First-principles data

KNaGeF6 (F-43m), -1.5% biaxial strain in the (001) plane by PET-MAD-S 1.6+D3(BJ) (machine-learned potential) (remark: without LO-TO splitting) => top optical phonon 640 cm⁻¹
trigonal InNPSc (P3m1, trigonal), on the lattice of InScNAs by PET-OMat-S (machine-learned potential) (remark: without LO-TO splitting) => top optical phonon 421 cm⁻¹
orthorhombic Ge3O8Si (Cmmm, orthorhombic), +1.5% biaxial strain in the (100) plane by DFT (PBE) (remark: without LO-TO splitting) => top optical phonon 791 cm⁻¹
orthorhombic GeO8Si3 (Immm, orthorhombic), -0.75% biaxial strain in the (001) plane by DFT (PBEsol) (remark: without LO-TO splitting) => top optical phonon 918 cm⁻¹
hexagonal CoZn (P-6m2, hexagonal) by revPBE (remark: without LO-TO splitting) => top optical phonon 270 cm⁻¹
rock-salt hafnium(IV) carbide by PET-MAD-S 1.6 (machine-learned potential) (remark: without LO-TO splitting) => top optical phonon 411 cm⁻¹
tetragonal Cl6Pb2Sr (I4/mmm, tetragonal) by PET-OMAD-S (machine-learned potential) (remark: without LO-TO splitting) => top optical phonon 255 cm⁻¹
orthorhombic silicon(IV) oxide (Pbcn, orthorhombic), on the lattice of GeO2 by DFT (PBEsol) (remark: without LO-TO splitting) => top optical phonon 706 cm⁻¹ [expt.: unstrained SiO2 (P42/mnm): highest zone-centre phonon = 966.2 cm⁻¹ (Raman)]